Compound & Space group & System & Functional & Bulk modulus [GPa] & observed \\
\hline
Al$_{3}$AsSb$_{2}$ & P3m1 & - & PET-OMAD-S (machine-learned potential) & 54 & - \\
rock-salt KI & - & at 2 GPa & PBEsol & 22 & KI (NaCl structure, Fm-3m) at ambient pressure: bulk modulus 11.7 GPa (298 K, adiabatic) \\
InAl$_{2}$N$_{3}$ & I$\bar{4}$m2 & - & PBEsol & 178 & - \\
alpha-Ga2O3 & R-3c & at 12 GPa & PET-OMAD-S (machine-learned potential) & 265 & Ga2O3 (R-3c) at ambient pressure: bulk modulus 220 GPa (powder, synchrotron X-ray diffraction in a diamond-anvil cell) \\
BeZnS$_{2}$ & P$\bar{4}$m2 & -1.2% uniaxial strain along [001] & PBEsol & 90 & - \\
niggliite (PtSn) & - & at 6 GPa & PBEsol & 178 & - \\
NbSiC$_{2}$ & P3m1 & - & PET-MAD-S 1.6 (machine-learned potential) & 198 & - \\
HfZrN$_{2}$ & P4/mmm & - & PBEsol & 281 & - \\
Si5Sn & R32 & - & PBEsol & 86 & - \\
Sc$_{2}$ZnCd & Fm$\bar{3}$m & - & PET-OMAD-S (machine-learned potential) & 72 & - \\
ZnGeN$_{2}$ & R$\bar{3}$m & - & PET-MAD-S 1.6 (machine-learned potential) & 218 & - \\
AuIn$_{2}$ & Fm$\bar{3}$m & - & PBE & 53 & - \\
Al$_{4}$P$_{3}$As & R3m & - & GFN1-xTB (tight binding) & 69 & - \\
α-MgH$_{2}$ & P4$_{2}$/mnm & -1% uniaxial strain along [110] & PBEsol & 53 & unstrained MgH2 (TiO2 type, P42/mnm): bulk modulus 45 GPa \\
ScInN2 & P-4m2 & - & PET-OMAD-S (machine-learned potential) & 136 & - \\
Ba$_{3}$SrF$_{8}$ & Pm$\bar{3}$m & - & PBEsol & 65 & - \\